[MACE-MPA-0 (machine-learned potential)] Mg3Zn2O5 (space group R-3m): elastic stiffness constant C44 = 65.18 GPa
[MACE-MPA-0 (machine-learned potential)] TaZrCu (space group I4mm): elastic stiffness constant C44 = 50.04 GPa, ν_VRH = 0.384, polycrystalline longitudinal elastic wave velocity vl = 3.921 km/s, transverse elastic wave velocity in the polycrystal = 1.702 km/s, θD from the mean sound velocity = 219.9 K
[MACE-MPA-0 (machine-learned potential)] Cu2SnGeO6 (space group R3): elastic stiffness constant C44 = 41.94 GPa, ν_VRH = 0.369, polycrystalline longitudinal elastic wave velocity vl = 6.167 km/s, transverse elastic wave velocity in the polycrystal = 2.808 km/s, θD from the mean sound velocity = 427.2 K
[optB88-vdW] titanium mononitride (TiN), at the lattice parameters of ZrN: elastic stiffness constant C44 = 123.6 GPa, ν_VRH = 0.130, polycrystalline longitudinal elastic wave velocity vl = 6.724 km/s, transverse elastic wave velocity in the polycrystal = 4.385 km/s, θD from the mean sound velocity = 622.9 K [experimental value: unstrained TiN (B1, Fm-3m): Debye temperature = 636 K (calorimetric, computed per mole of metal atoms, not per mole of all atoms, low-temperature specific heat); unstrained TiN (cubic, Fm-3m): Poisson's ratio = 0.19]
[PET-MAD-S 1.6 (machine-learned potential)] Ti4AlC2Bi (space group P-6m2): elastic stiffness constant C44 = 57.74 GPa, ν_VRH = 0.247, polycrystalline longitudinal elastic wave velocity vl = 6.028 km/s, transverse elastic wave velocity in the polycrystal = 3.495 km/s, θD from the mean sound velocity = 468.6 K
[PET-OMat-S (machine-learned potential)] ZrCr2N3 (space group I4/mmm) (remark: not the ground state): elastic stiffness constant C44 = 52.76 GPa
[r2SCAN meta-GGA] CsCl-type CdLa: elastic stiffness constant C44 = 32.48 GPa, ν_VRH = 0.317, polycrystalline longitudinal elastic wave velocity vl = 3.227 km/s, transverse elastic wave velocity in the polycrystal = 1.669 km/s, θD from the mean sound velocity = 178.2 K
[PET-OMAD-S (machine-learned potential)] InBAsSb (space group R3m): elastic stiffness constant C44 = 31.93 GPa, ν_VRH = 0.272, Vickers hardness predicted by an empirical model = 5.463 GPa, polycrystalline longitudinal elastic wave velocity vl = 4.437 km/s, transverse elastic wave velocity in the polycrystal = 2.482 km/s, θD from the mean sound velocity = 290.1 K
[GFN1-xTB (tight binding)] SnGe (space group P63mc): elastic stiffness constant C44 = 19.32 GPa
[MACE-MPA-0 (machine-learned potential)] Li5HfNAs2 (space group P4/mmm): elastic stiffness constant C44 = 44.62 GPa
[PET-OMat-S+D3(BJ) (machine-learned potential)] ε-indium monoselenide: elastic stiffness constant C44 = 10.30 GPa
[MACE-MPA-0 (machine-learned potential)] ZnBeSeTe (space group P3m1): elastic stiffness constant C44 = 22.91 GPa, ν_VRH = 0.284, polycrystalline longitudinal elastic wave velocity vl = 4.466 km/s, transverse elastic wave velocity in the polycrystal = 2.452 km/s, θD from the mean sound velocity = 284.7 K
[DFT (PBE)] rock-salt ZrN (space group Fm-3m): elastic stiffness constant C44 = 119.4 GPa, Drude plasma energy ħω_p averaged over directions = 8.706 eV, orientationally averaged ρλ figure of merit = 6.701 10⁻¹⁶ Ω m², ν_VRH = 0.249, polycrystalline longitudinal elastic wave velocity vl = 7.918 km/s, transverse elastic wave velocity in the polycrystal = 4.577 km/s [experimental value: C44 = 138 GPa (rock salt), Poisson's ratio = 0.25; ZrN (Fm-3m): plasma energy = 7.66 eV (film, 295 K, Drude-Lorentz fit to published optical spectra)]
[MACE-MPA-0 (machine-learned potential)] GaAl3O6 (space group R3): elastic stiffness constant C44 = 116.5 GPa, ν_VRH = 0.261, polycrystalline longitudinal elastic wave velocity vl = 9.354 km/s, transverse elastic wave velocity in the polycrystal = 5.320 km/s, θD from the mean sound velocity = 845.5 K
[PET-OMAD-S (machine-learned potential)] In2GaBi3 (space group P3m1): elastic stiffness constant C44 = 12.61 GPa
[SevenNet-l3i5 (machine-learned potential)] CdIn2SnO6 (space group P-6m2): elastic stiffness constant C44 = 39.92 GPa, ν_VRH = 0.388, polycrystalline longitudinal elastic wave velocity vl = 4.780 km/s, transverse elastic wave velocity in the polycrystal = 2.046 km/s, θD from the mean sound velocity = 283.9 K
[PET-MAD-S 1.6 (machine-learned potential)] GaAlAsSb (space group P3m1): elastic stiffness constant C44 = 27.83 GPa
[DFT (PBEsol)] iridium (Ir): elastic stiffness constant C44 = 285.6 GPa, ν_VRH = 0.240, polycrystalline longitudinal elastic wave velocity vl = 5.600 km/s, transverse elastic wave velocity in the polycrystal = 3.276 km/s, θD from the mean sound velocity = 448.3 K [experimental value: C44 = 256 GPa (single crystal, 300 K), Poisson's ratio = 0.26, longitudinal speed of sound = 5.38 km/s (298 K), transverse speed of sound = 3050 m/s (fcc), Debye temperature = 420 K (calorimetric, fit of specific heat)]
[PET-OMat-S (machine-learned potential)] ZnIn2TiN4 (space group P-6m2): elastic stiffness constant C44 = 55.94 GPa, ν_VRH = 0.337, polycrystalline longitudinal elastic wave velocity vl = 5.740 km/s, transverse elastic wave velocity in the polycrystal = 2.848 km/s, θD from the mean sound velocity = 398.3 K
[PET-OMAD-S (machine-learned potential)] Hf2TiCN2 (space group P3m1): elastic stiffness constant C44 = 195.2 GPa, ν_VRH = 0.219, polycrystalline longitudinal elastic wave velocity vl = 6.460 km/s, transverse elastic wave velocity in the polycrystal = 3.875 km/s, θD from the mean sound velocity = 574.0 K
[PET-OMat-S (machine-learned potential)] Li2Cu2WS4 (space group I-42m): elastic stiffness constant C44 = 24.68 GPa
[SevenNet-l3i5 (machine-learned potential)] TiMoN2 (space group P3m1): elastic stiffness constant C44 = 73.80 GPa, ν_VRH = 0.313, polycrystalline longitudinal elastic wave velocity vl = 7.586 km/s, transverse elastic wave velocity in the polycrystal = 3.959 km/s, θD from the mean sound velocity = 610.9 K
[DFT (PBEsol)] face-centered cubic metallic lead: elastic stiffness constant C44 = 20.16 GPa [experimental value: C44 = 14.4 GPa (fcc, single crystal, 298 K)]
[PET-OMat-S+D3(BJ) (machine-learned potential)] SnZr3SSe7 (space group P3m1): elastic stiffness constant C44 = 13.79 GPa